DFT (PBEsol) run on vanadium manganese boride (VMnB4) (No. 47) finished: density = 5.482 g/cm³, mean distance to the nearest neighbour = 1.891 Å, lattice constant a = 2.952 Å, lattice constant b = 2.979 Å, lattice constant c = 5.137 Å, mean distance from the V site to its 12 nearest neighbours = 2.268 Å
Stillinger-Weber (force field) run on cadmium zinc sulfide (CdZn2S3) (No. 156), uniaxial strain ∥ [11-20]: -1.5% finished: volume = 21.2 Å³/atom
revPBE run on vanadium copper oxide (VCuO2) (No. 194), at 3 GPa finished: magnetic moment = 0.50 μB/atom
rSCAN run on WNb2CN2 (No. 5) finished: density of states within about 0.2 eV of the Fermi level = 0.096 states/eV per atom
PBE+D3(BJ) run on WMoS2Se2 (P-6m2) finished: hole mass (harmonic mean over directions) = 0.752 m_e
DFT (PBE) run on gamma-Si3N4 (Fd-3m) finished: electron effective mass = 0.38 m_e [measured: Si3N4 (amorphous): electron mass = 0.5 m_e (film, approximate value)]
mBJ run on ruthenium iron silicide (RuFe3Si4) (No. 146), +1% biaxial strain parallel to (0001) finished: calculated smallest direct gap = 0.377 eV
revTPSS run on Ru-Ni compound RuNi (No. 221) (remark: doubtful: it includes the strain energy of another functional's geometry) finished: formation energy = 0.28 eV/atom
MS2 run on InF3 (Fm-3m) finished: calculated band gap = 0.93 eV [measured: InF3 (R-3c): band gap = 8.2 eV]
GW (G0W0 from PBE) run on magnesium zinc oxide (MgZnO2) (No. 31), uniaxial strain ∥ [010]: -3% finished: calculated band gap = 3.50 eV [measured: Mg0.5Zn0.5O (alloy): band gap = 4.5 eV (film)]
HSE06@PBE run on In6TeSSe4, free-standing 2D crystal, +3.2% in-plane uniaxial strain perpendicular to the shortest lattice vector, other dimensions fixed (remark: doubtful) finished: ionization potential = 6.16 eV
DFT (PBEsol) run on zirconium diselenide (ZrSe2) (No. 14) finished: mean distance from the Se site to its first shell of neighbours = 2.725 Å
DFT (PBEsol) run on HfTiSi2O8 (I-4m2), +2.4% biaxial strain in the (001) plane, other dimensions held (remark: doubtful) finished: electron effective mass = 3.67 m_e
MS2 run on SnSSe, free-standing 2D crystal finished: calculated smallest direct gap = 1.527 eV
r2SCAN meta-GGA run on scandium cadmium indium oxide (ScCdInO4) (No. 74), +3% strain along [100], no Poisson relaxation finished: calculated smallest direct gap = 2.249 eV
DFT (PBEsol) run on CrPt2B3 (Amm2), on the lattice of CrNi2B3 finished: mean distance to the nearest neighbour = 1.915 Å, mean distance from the Pt site to its 7 nearest neighbours = 2.171 Å
AM05 run on BaCa2F6 (P-3m1), -0.8% biaxial strain in the (0001) plane finished: calculated band gap = 6.86 eV
DFT (PBE) run on calcium fluoride (CaF2) (No. 225), -1% biaxial strain parallel to (001) finished: electron effective mass = 0.55 m_e
DFT (PBE) run on Mn-Pt-Ga compound MnPtGa (No. 216), same cell size and shape as MnPtSb (remark: without LO-TO splitting) finished: highest zone-center phonon = 145 cm-1
r2SCAN meta-GGA run on BaSr2MgGe2O8 (No. 164) finished: electron effective mass = 0.41 m_e
Stillinger-Weber (force field) run on HgZnS2 (P3m1), -1% biaxial strain in the (10-10) plane finished: volume = 22.1 Å³/atom
MACE-MPA-0 (machine-learned potential) run on Cr2HF (P-4m2) (remark: not the ground state; doubtful: it relaxed to a cell whose proportions differ from the given one's by over 8%; without LO-TO splitting) finished: highest zone-center phonon = 778 cm-1
DFT (PBE) run on Ba2TiSnO6 (P4/mmm) (remark: doubtful: it includes the strain energy of another functional's geometry) finished: formation energy = -2.56 eV/atom
vdW-DF-C09 run on nickel boride (Ni4B3) (No. 15), -1% biaxial strain parallel to (100) finished: volume = 8.3 Å³/atom [measured: unstrained Ni4B3 (C2/c): volume = 8.52 Å³/atom (diffraction)]
DFT-LDA run on strontium niobium oxide (SrNbO3) (No. 127), uniaxial strain ∥ [001]: +0.8% finished: mean transverse strain = -0.271 %
r2SCAN+D3(BJ) run on CsCl-type lithium auride (No. 221) finished: density of states within about 0.2 eV of the Fermi level = 0.233 states/eV per atom, mean Fermi velocity = 11.56 10⁵ m/s, elastic constant C11 = 66.11 GPa, elastic constant C12 = 69.82 GPa, elastic constant C44 = 46.31 GPa
PW91 run on indium gallium aluminum oxide (InGa2AlO6) (No. 8) finished: hole mass (harmonic mean over directions) = 5.525 m_e
DFT (PBEsol) run on TaSiGe2 (No. 156) finished: density of states within about 0.2 eV of the Fermi level = 0.706 states/eV per atom, mean Fermi velocity = 2.513 10⁵ m/s
DFT (PBEsol) run on GaAlNP (No. 25), uniaxial strain ∥ [100]: -0.75% (remark: doubtful) finished: density of states within about 0.2 eV of the Fermi level = 0.057 states/eV per atom
WC run on sodium lithium fluoride (Na3Li2F5) (No. 166), uniaxial strain ∥ [0001]: +4.5% finished: hole mass (harmonic mean over directions) = 2.737 m_e
LAK run on cobalt iron silicide (Co2FeSi) (No. 225) finished: largest spin moment on one atom = 3.147 μB [measured: ordered moment = 2.6 μB (L2_1 full Heusler, for Fe, 300 K, XMCD at L2)]
DFT (PBEsol) run on titania (TiO2) (No. 154), -0.8% biaxial strain parallel to (0001) finished: volume = 19.6 Å³/atom [measured: unstrained TiO2 (P42/mnm): volume = 10.41 Å³/atom (diffraction)]